We ran DFT-PBE on LiInS2 (space group Pna21) and found that its density is 3.29 g/cm3, its ΔE vs. competing phases is -90 meV per atom and its cohesive energy is 3.46 eV/atom. When it is measured, the density is 3.54 g/cm³ (orthorhombic).
We ran DFT-r2SCAN on orthorhombic Rb2Sr(O2)2 (space group No. 72) and found that its E_form is -1.47 eV/atom.
When monoclinic NiVF8 (space group No. 12) is calculated with r²SCAN+U, the maximum local magnetic moment is 1.01 μ_B, the saturation magnetic polarisation J_s is 0.00 T and the energy gain of the FM state over the most stable alternative spin configuration is -1 meV per magnetic atom.
When Cs2Mn3Se4 (space group Ibam) is calculated with DFT-r2SCAN, the magnetic moment is 0.00 μB per atom.
We ran r²SCAN+D4 on monoclinic As2O3 (space group No. 13) and found that its E_form is -1.02 eV/atom. When As2O3 (phase not stated) is measured, the formation enthalpy is -656.8 kJ/mol.
We ran DFT-r2SCAN on tetragonal LaIrPtSi2 (space group No. 107) and found that its ΔE vs. competing phases is 146 meV per atom.
When orthorhombic Cs2NaCuCl4 (space group No. 70) is calculated with DFT-PBE, the density is 3.03 g/cm3 and the cohesive energy is 2.99 eV/atom.
We ran DFT-r2SCAN on hexagonal NiMoN2 (space group No. 194) and found that its magnetic moment is 0.00 μB per atom.
We ran r²SCAN+rVV10 on AcOCl (space group P4/nmm) and found that its cell volume per atom is 21.2 Å^3/atom. In experiments on it, the volume is 21.31 Å³/atom (diffraction).
When cubic Ac2PtGe (space group No. 225) is calculated with DFT-r2SCAN, the magnetic moment is 0.00 μB per atom.
We ran DFT-r2SCAN on monoclinic Li4MgIrO6 (space group No. 5) and found that its density is 5.27 g/cm3 and its cohesive energy is 4.59 eV/atom.
When LiFe3O5 (space group P21) is calculated with r²SCAN+U, the maximum local magnetic moment is 3.66 μ_B, the saturation magnetic polarisation J_s is 0.00 T and the energy gain of the FM state over the most stable alternative spin configuration is -279 meV per magnetic atom.
We ran DFT-r2SCAN on rhombohedral Ra2AcBiO6 (space group No. 148) and found that its magnetic moment is 0.00 μB per atom.
When orthorhombic WNi2Ir (space group No. 59) is calculated with DFT-r2SCAN, the shear modulus G is 103 GPa and the modulus of elasticity in tension is 276 GPa.
When orthorhombic HfZrN3 (space group No. 55) is calculated with DFT-r2SCAN, the cell volume per atom is 13.0 Å^3/atom.
When YbBr3 (space group R-3) is calculated with the Hubbard-I limit (on PBEsol, with multiplets scaled to measurement), the E_CT (VB → 4f) is 2.2 eV and the rare-earth valence (Hubbard-I) is 3.
When monoclinic LuBiO3 (space group No. 11) is calculated with r²SCANh, the magnetic moment is 0.00 μB per atom.
We ran DFT-HSE06 on CaC2 (space group Pnma) and found that its calculated minimum direct band gap is 3.59 eV.
We ran DFT-PBE on cubic GdPtCu4 (space group No. 216) and found that its maximum local magnetic moment is 7.00 μ_B, its saturation magnetic polarisation J_s is 0.96 T, its absolute DOS spin polarization at E_F is 13 % and its energy gain of the FM state over the most stable alternative spin configuration is 11 meV per magnetic atom.
When monoclinic Sr(SCN)2 (space group No. 15) is calculated with G0W0 from r²SCAN, before the exciton, the one-shot GW bandgap before subtracting the exciton binding energy is 6.59 eV.
We ran DFT-HSE06 on MgCO3 (space group R32) and found that its E_form is -2.04 eV/atom. Experiment gives MgCO3 (magnesite, R-3c) a formation enthalpy of -1095.8 kJ/mol (298.15 K).
We ran DFT-r2SCAN on tetragonal Ba3Bi2O6 (space group No. 139) and found that its density is 7.23 g/cm3, its ΔE vs. competing phases is 42 meV per atom and its cohesive energy is 4.70 eV/atom.
We ran DFT-PBE on Nb3Co4Si4 (space group Immm) and found that its compression modulus is 214 GPa.
When orthorhombic YCo2Ru2B4 (space group No. 59) is calculated with DFT-r2SCAN, the shear modulus G is 117 GPa and the modulus of elasticity in tension is 304 GPa.
When triclinic C2I13Cl5 (space group No. 1) is calculated with r²SCAN+D4, the cell volume per atom is 40.4 Å^3/atom.
When stannite-type Cu2ZnSiTe4 is calculated with HSEsol, the calculated minimum direct band gap is 1.18 eV, the calculated band-gap energy (incl. SOC) is 0.86 eV, the density is 5.84 g/cm3 and the ΔE vs. competing phases is -8 meV per atom. When it is measured, the band gap is 1.47 eV (tetragonal), the band gap is 1.47 eV (stannite, 300 K, direct) and the density is 5.77 g/cm³ (stannite, 300 K, X-ray).
When tetragonal TiV (space group No. 129) is calculated with DFT-PBE, the E_form is 0.04 eV/atom.
We ran DFT-HSE06 on orthorhombic K3Au3Bi2 (space group No. 64) and found that its calculated minimum direct band gap is 1.29 eV.
When rhombohedral SnP2Se6 (space group No. 146) is calculated with optB86b-vdW, the cell volume per atom is 25.8 Å^3/atom.
When orthorhombic HfFeSi2 (space group No. 71) is calculated with DFT-r2SCAN (remark: the magnetic order is undecided), the maximum local magnetic moment is 1.81 μ_B, the saturation magnetic polarisation J_s is 0.12 T, the absolute DOS spin polarization at E_F is 4 % and the energy gain of the FM state over the most stable alternative spin configuration is -7 meV per magnetic atom.
We ran r²SCAN+rVV10 on rhombohedral Hg4AsSeI (space group No. 160) and found that its magnetic moment is 0.00 μB per atom.
We ran DFT-PBE on tetragonal CsAuO (space group No. 139) and found that its density is 6.75 g/cm3, its ΔE vs. competing phases is -74 meV per atom and its cohesive energy is 3.15 eV/atom. In the lab, CsAuO (tetragonal, KAgO type, I-4) shows a density of 7.26 g/cm³ (directly measured density).